Calculated properties

With GGA-PBE, we obtain for K2RuMoO6 [P4/mmm] a volume of 12.2 Å³ per atom. Calculations on monoclinic Ga2Sc3N5 [C2/m, #12] with GGA-PBE yield a hole mass (harmonic mean over directions) of 0.461 m_e, a shear modulus (Hill average) of 117.3 GPa and a Young's modulus (Hill average) of 292.9 GPa. With r²SCAN, we obtain for orthorhombic yttrium monoaluminate [Imma, #74] (under uniaxial strain of -1.5% in the [100] direction) a longest distance from Al to its first shell of neighbours of 1.916 Å and a mean transverse strain of 0.316 %. Calculations on rhombohedral Al8AsP3Sb4 [R3m, #160] (at 4.5 GPa) with GGA-PBEsol yield a calculated band gap of 0.18 eV. With MACE-MPA-0+D3(BJ) (machine-learned potential), we obtain for rhombohedral TaLaPb2O6 [R-3, #148] a volume of 15.6 Å³ per atom. Calculations on BaSrZr2O6 [P4/mmm] (+1.5% biaxial strain in the (001) plane, other dimensions held) with GGA-PBE yield a mean electron effective mass of 0.50 electron masses. Calculations on tetragonal ZnPdMg2 [P4/mmm, #123] with GGA-PBEsol (remark: without LO-TO splitting) yield a highest zone-center phonon frequency of 297 cm⁻¹. Calculations on TiNbGe2 [Cmmm] (-0.5% biaxial strain in the (001) plane) with GGA-PBEsol yield a volume of 16.0 Å³ per atom. With PET-OMAD-S (machine-learned potential), we obtain for CdZnS2 [P-4m2] a shear modulus (Hill average) of 24.42 GPa, a Young's modulus (Hill average) of 65.37 GPa, an elastic constant C11 of 106.1 GPa, an elastic constant C12 of 35.79 GPa, an elastic constant C13 of 58.31 GPa and an elastic constant C33 of 89.87 GPa. With GGA-PBEsol, we obtain for Mg4GeSiO8 [F-43m] a static dielectric constant of 8.3. Calculations on cubic Ir2MgSi [Fm-3m, #225] with vdW-DF-cx (remark: without LO-TO splitting) yield a highest zone-center phonon frequency of 385 cm⁻¹. With DFT-LDA, we obtain for tetragonal MoW3O12 [P4/mmm, #123] a shear modulus (Hill average) of 130.2 GPa, a Young's modulus (Hill average) of 333.5 GPa, an elastic constant C11 of 659.0 GPa, an elastic constant C12 of 50.74 GPa and an elastic constant C13 of 49.01 GPa. Calculations on Si4Sb3Br3 [P21/m] with r²SCAN (remark: doubtful: it includes the strain energy of another functional's geometry) yield a formation energy of 0.00 eV per atom. Calculations on rhombohedral HfAl2BaO6 [R32, #155] (at 4 GPa) with GGA-PBE yield a calculated band gap of 3.22 eV. Calculations on monoclinic Nb2TiHfN4 [P2/m, #10] (-1.5% (001) biaxial strain) with GGA-PBE yield a density of states within about 0.2 eV of the Fermi level of 0.415 states/eV per atom, an energy relative to the unstrained cell of 7.256 meV/atom and a mean in-plane stress, positive in tension of -7.178 GPa. Calculations on Cs2YAuCl6 [Fm-3m] with PET-MAD-S 1.6 (machine-learned potential) yield a volume of 30.9 Å³ per atom. With r2SCAN+D3(BJ), we obtain for trigonal Ga3InSe3S [P3m1, #156] (-1% (0001) biaxial strain) a hole mass (harmonic mean over directions) of 0.363 m_e, an energy relative to the unstrained cell of 2.030 meV/atom and a mean in-plane stress, positive in tension of -1.210 GPa. With r2SCAN+D3(BJ), we obtain for a 2D sheet of InBi2SbSe6 (remark: doubtful) an electron affinity of 4.65 eV. With GGA-PBE, we obtain for monoclinic TaGaBa4O8 [C2/m, #12] a hole mass (harmonic mean over directions) of 3.342 m_e. Calculations on HfNb4C2N3 [R3m] with GGA-PBEsol yield a density of states within about 0.2 eV of the Fermi level of 0.328 states/eV per atom. Calculations on Hf3C2 [P63/mmc] with DFT-LDA (remark: doubtful: it includes the strain energy of another functional's geometry) yield a formation energy of -0.80 eV per atom. Calculations on trigonal HgCdS2 [P3m1, #156] (under uniaxial strain of +2% in the [11-20] direction) with GGA-PBEsol yield an energy relative to the unstrained cell of 1.418 meV/atom and a uniaxial stress, positive in tension of 0.947 GPa. Calculations on orthorhombic scandium orthotantalate [Cmmm, #65] with SevenNet-l3i5 (machine-learned potential) yield a shear modulus (Hill average) of 87.78 GPa and a Young's modulus (Hill average) of 228.8 GPa. With GGA-PBEsol, we obtain for tetragonal VInCa2O6 [P4/mmm, #123] a formation energy of -2.33 eV per atom. With DFT-LDA, we obtain for monoclinic GaAlP2S8 [C2, #5] a calculated smallest direct gap of 2.099 eV. With HSE06@PBE, we obtain for trigonal Ga4SeS3 [P3m1, #156] (under uniaxial strain of +1.2% in the [1-100] direction) a calculated band gap of 2.03 eV. With DFT-LDA, we obtain for orthorhombic tungsten dioxydifluoride [Pmc21, #26] (+1% (100) biaxial strain) a volume of 18.4 Å³ per atom. As measured, GaAs (F-43m) has a shear modulus of 46.6 GPa, a Young's modulus of 117 GPa, a C11 of 119 GPa (cubic, 298 K), a C12 of 53.8 GPa (cubic, single crystal) and a C44 of 59.9 GPa (zincblende, 300 K). With PBE+D3, we obtain for ZB gallium monoarsenide a shear modulus (Hill average) of 41.20 GPa, a Young's modulus (Hill average) of 102.0 GPa, an elastic constant C11 of 102.8 GPa, an elastic constant C12 of 45.97 GPa and an elastic constant C44 of 52.84 GPa. When ZnCdSe2 (alloy, F-43m) is measured, the band gap is 2.1 eV (experimental value quoted from Adachi's 2009 compilation). With GGA-PBE, we obtain for rhombohedral ZnCdSe2 [R3m, #160] a calculated smallest direct gap of 0.757 eV. With GGA-PBEsol, we obtain for Hf3SiNb2N6 [P-3m1] (+1.5% uniaxial strain along [11-20]) a volume of 10.6 Å³ per atom. Measurements on CuTi (amorphous) find a density of 6.25 g/cm³. Calculations on CsCl-type CuTi with GGA-PBE yield a density of 6.297 g/cm³, a mean distance to the nearest neighbour of 2.672 Å, a lattice constant a of 3.086 Å and a shortest distance from Cu to another atom of 2.672 Å. Calculations on monoclinic Ga4InPAs4 [Cm, #8] with GGA-PBE yield a volume of 24.2 Å³ per atom.